- Bi2Te2S [R3m]: DFT (LDA) ΔEf -0.24 eV atom⁻¹
- Ti₂CaBaO₆ [Imm2, #44], -2% uniaxial strain along [100]: rigid-ion Morse (force field) (remark: doubtful) atomic volume 12.0 Å³/atom
- BaSrBi4O12 [P2/m]: DFT (r2SCAN) theoretical band gap Eg 1.52 eV
- Cr₂CoO₄ [F4̄3m, #216], -2.25% biaxial strain in the (111) plane, other dimensions held: PET-OMat-S (machine-learned potential) elastic strain energy 14.10 meV/atom, average in-plane stress (σxx + σyy)/2 (tensile > 0) -9.460 GPa
- TlZr₃ [Pm3̄n, #223]: DFT (PBEsol) density of states within about 0.2 eV of the Fermi energy 0.960 states/eV per atom, polycrystalline shear modulus in the Voigt-Reuss-Hill approximation 56.57 GPa, modulus of elasticity (Hill average) 144.6 GPa, stiffness matrix element C11 212.8 GPa, stiffness matrix element C12 56.63 GPa, stiffness matrix element C44 45.49 GPa
- SnAg₂Pd [Fm3̄m, #225], on the lattice of PdNi2Sn: DFT (LDA) density of states within about 0.2 eV of the Fermi energy 0.264 states/eV per atom, mean Fermi speed 12.12 10⁵ m/s
- zinc-blende GeC, +2% biaxial strain in the (001) plane, other dimensions held: DFT (PBEsol) (remark: without LO-TO splitting) highest optical phonon frequency at Γ 633 cm^-1
- Ta3WC4 [Pmmm]: vdW-DF-cx ΔEf -0.47 eV atom⁻¹
- Al₂AsN [P4/mmm, #123]: PBE+D3(BJ) theoretical band gap Eg 0.00 eV
- NiPtCo₂Fe₂ [P4/mmm, #123]: DFT (PBEsol) magnetization M 1.70 μB per atom
- ordered Cd₀.₅Zn₀.₅O [Pmc2₁, #26]: DFT (PBE) lattice parameter a 3.429 angstrom, lattice constant b 6.051 angstrom, unit-cell parameter c 5.561 angstrom, density 6.038 g/cm^3, avg. NN distance rNN 2.051 angstrom, shortest bond length from O to its first coordination sphere 1.987 angstrom
- AuAgB₂C₂ [P3̄m1, #164]: DFT (PBEsol) density of states within about 0.2 eV of the Fermi energy 0.245 states/eV per atom
- ordered Sn₀.₅Ge₀.₅Se [Pmc2₁, #26]: rVV10 atomic volume 26.9 Å³/atom
- CaCuAlSb2 [P3m1], +0.75% biaxial strain in the (0001) plane: SevenNet-0 (machine-learned potential) atomic volume 26.5 Å³/atom
- TlI-type SnS, -0.8% uniaxial strain along [001]: PBE0@PBE (remark: doubtful) theoretical smallest valence-to-conduction band gap at the same k-point 1.930 eV; vs lab value: unstrained SnS (orthorhombic puckered-layer (Pmcn), Pnma): smallest direct gap = 1.28 eV (300 K, polarized reflection/transmission)
- NbMn₂ScO₆ [R3, #146]: PBE+U atomic volume 12.1 Å³/atom
- ZnMg₃Si₂O₈ [R3̄m, #166]: DFT (PBE) atomic volume 9.7 Å³/atom
- Na3GdBr6 [R3], +1.5% uniaxial strain along [0001], other dimensions held: PET-OMat-S (machine-learned potential) elastic strain energy 0.576 meV/atom, tension-positive uniaxial stress 0.371 GPa
- Zn₅MgSe₆ [Pmm2, #25]: DFT (PBEsol) minimum optical phonon frequency ω_min at the Γ point (imaginary modes negative) 50.92 cm^-1, relative permittivity εr (electronic contribution, averaged over directions) 6.908, direction-averaged n(0) 2.628
- Cu2ZnSnS4 [I-4], -2% uniaxial strain along [001]: DFT (PBEsol) (remark: doubtful: the gap is so narrow that the bands may be crossed or inverted) theoretical band gap Eg 0.12 eV
- ordered ZnS₀.₅Se₀.₅ [P3m1, #156]: DFT (PBEsol) theoretical band gap Eg 1.46 eV
- AlCrNbC [P6₃mc, #186]: DFT (PBEsol) ΔEf -0.35 eV atom⁻¹
- PbIn₃Ag₃Sb [Pm, #6]: DFT (r2SCAN) ΔEf 0.03 eV atom⁻¹
- AlN [Fm-3m]: DFT (PBE) atomic volume 8.5 Å³/atom; vs lab value: AlN (P63mc): volume = 10.43 Å³/atom (diffraction)